First-principles data

- ZrHfO4 [Cmmm], (010) surface, film 13.8 angstroms in thickness: MACE-MPA-0 (machine-learned potential) E_surf 0.8 J/m²
- 2H-PbI2, free-standing 2D crystal, 1L: HSE06@PBE calculated E_gap 3.3 eV; vs experiment: bulk PbI2 (P-3m1): band gap = 2.3 eV
- BiSbSeTe2 [C2/m], free-standing 2D crystal, 1L: r2SCAN+D3(BJ) effective mass of electrons 0.11 m0
- HgSO4 [Pmn2_1]: SevenNet-l3i5 (machine-learned potential) volume 14 Å³/atom; vs experiment: volume = 12.65 Å³/atom (diffraction)
- Si-II, (001) surface, film 7.9 angstroms in thickness: BLYP (remark: doubtful: it includes the strain energy of another functional's geometry) E_surf 0.2 J/m²; vs experiment: Si (Fd-3m): surface energy = 1.23 J/m² ({111} implied)
- ZnHgSSe [R3m], neutral S vacancy defect, 28-atom cell, chemical potentials of the pure elements: MS2 (remark: doubtful: it includes the strain energy of another functional's geometry) E_f 1.8 eV
- Sn4Au4Sc3Lu [P-43m]: DFT-PBE formation energy -0.8 eV per atom
- W3Nb3C5 [Cm]: revPBE (remark: doubtful: it includes the strain energy of another functional's geometry) formation energy -0.3 eV per atom
- TaTiC2 [R-3m], Mn atom occupying a Ti lattice site, on 1 of 7 sublattice sites: MACE-MPA-0 (machine-learned potential) substitution energy 3.1 eV
- Pb5Sn2GeTe2Se6 [Cm]: r2SCAN+rVV10 (remark: doubtful: it includes the strain energy of another functional's geometry) formation energy -0.5 eV per atom
- GaInN2 [P3m1], neutral N-on-Ga antisite, 36-atom cell, chemical potentials of the pure elements: SevenNet-l3i5 (machine-learned potential) E_f 5.7 eV
- zinc blende SiGe, neutral F in an interstitial position, Ge-rich limit, 32-atom supercell: SevenNet-l3i5 (machine-learned potential) E_f -1.2 eV
- GaAlIn2P3As [Amm2], neutral P-on-As antisite, 32-atom cell, chemical potentials of the pure elements: DFT (LDA) (remark: doubtful: it includes the strain energy of another functional's geometry) E_f -0.1 eV
- In3AlN4 [P-43m], Fe atom occupying an Al lattice site, on 1 of 4 sublattice sites: r2SCAN+rVV10 total magnetic moment per cell 5 μ_B, highest spin moment of any atom 3.609 μ_B
- cubic BaZrO3 [Pm-3m]: DFT-PBEsol lattice parameter a 4.185 Å, mass density 6.266 g/cm³, average nearest-neighbour interatomic distance 2.266 Å, average nearest-neighbor distance around Zr (CN = 6) 2.092 Å; vs experiment: a = 4.194 Å (perovskite), density = 6.26 g/cm³ (cubic, theoretical (X-ray) density)
- Zr2O2TeS [P21]: MACE-MPA-0 (machine-learned potential) Hill shear modulus 32.44 GPa, Young's modulus (Voigt–Reuss–Hill average) 88.79 GPa, highest phonon frequency at q = 0 for the cell used in the calculation 475.1 1/cm, mixing enthalpy with respect to P213 ZrOS and P213 ZrOTe 38.64 meV per atom, ν_VRH 0.369, vL (polycrystal) 5.035 km s⁻¹
- BeZn3S3Se [R3m], (11-20) surface, 7.5 Å film: DFT (LDA) electron affinity (EA) 3.2 eV
- Tl2HF, free-standing 2D crystal: DFT-PBE lattice parameter a 3.779 Å, vertical height h between the lowest and highest atoms 3.007 Å, average nearest-neighbor distance around F (CN = 5) 2.673 Å, average nearest-neighbor distance around H (CN = 5) 2.671 Å
- WTa2S6 [Cm]: PET-OMat-S (machine-learned potential) (remark: doubtful: it includes the strain energy of another functional's geometry) formation energy -1.0 eV per atom
- In2Sc5N7 [C2/m], S atom occupying a N lattice site (next to 6 Sc), on 1 of 14 sublattice sites: DFT-PBE calculated widest DOS gap near the Fermi level EF 0.861 eV, calculated gap between the highest occupied and lowest unoccupied levels 0.000 eV
- MoNbS2Se2 [P-6m2], Sb atom occupying a Mo lattice site, on 1 of 4 sublattice sites: SevenNet-0 (machine-learned potential) (remark: doubtful: it includes the strain energy of another functional's geometry) substitution energy 2.7 eV
- LuNaO2 [I4_1/amd], (001) surface, film 7.5 angstroms in thickness: PW91 (remark: doubtful: it includes the strain energy of another functional's geometry) E_surf 0.8 J/m²
- AlIn2ScN4 [Cm]: DFT-r2SCAN volume 14 Å³/atom
- AlGaNP [P3m1], (11-20) surface, film 6.9 angstroms in thickness: DFT-HSE06 electron affinity (EA) 3.3 eV
- AlGaInAs3 [P3m1], (11-20) surface, film 4.2 angstroms in thickness: HSE06@PBE electron affinity (EA) 3.4 eV
- Fe2RhCo [P4/mmm], (110) surface, 6.1 Å film: DFT-PBEsol electron work function 4.9 eV
- FeSe [P4/nmm], free-standing 2D crystal, 1L: rev-vdW-DF2 (remark: doubtful) average nearest-neighbour interatomic distance 2.299 Å, vertical height h between the lowest and highest atoms 2.813 Å, lattice parameter a 3.637 Å
- WO3 [Pm-3m]: DFT (LDA) mass density 7.067 g/cm³, average nearest-neighbour interatomic distance 1.895 Å, average nearest-neighbor distance around W (CN = 6) 1.895 Å; vs experiment: WO3 (P21/c): density = 7.27 g/cm³
- rock salt PbSe, (110) surface, film 13.2 angstroms in thickness: DFT-PBE E_surf 0.3 J/m²
- InGa2Al2P2As3 [Pm]: PET-OMAD-S (machine-learned potential) Hill shear modulus 35.77 GPa, Young's modulus (Voigt–Reuss–Hill average) 91.31 GPa, highest phonon frequency at q = 0 for the cell used in the calculation 431.0 1/cm, mixing enthalpy with respect to Cm Ga3Al2P2As3 and Cm In3Al2P2As3 1.820 meV per atom
- SnCuO2 [P4mm], free-standing 2D crystal, 1L: DFT-PBEsol (remark: doubtful) electron work function 5.0 eV
- Al4PBi2Sb [P3m1], (11-20) surface, film 4.3 angstroms in thickness: DFT-PBE E_surf 0.3 J/m²